Benchmark for La3Cu4P4O2 (I4/mmm)

Lattice constant a. Calculations give 4.04 Å with DFT (r2SCAN). Measurements give 4.033 Å.

Lattice constant c. Calculations give 26.93 Å with DFT (r2SCAN). In the lab it is 26.817 Å (Guinier powder X-ray diffraction) and 26.765 Å (X-ray diffraction).